Computed values

compound & space group & method & cell volume per atom [A^3/atom] & observed \\
\hline
K2AgBi intermetallic & Cmcm & r²SCAN & 35.8 & K2AgBi (C2221): volume 35.01 Å³/atom (diffraction) \\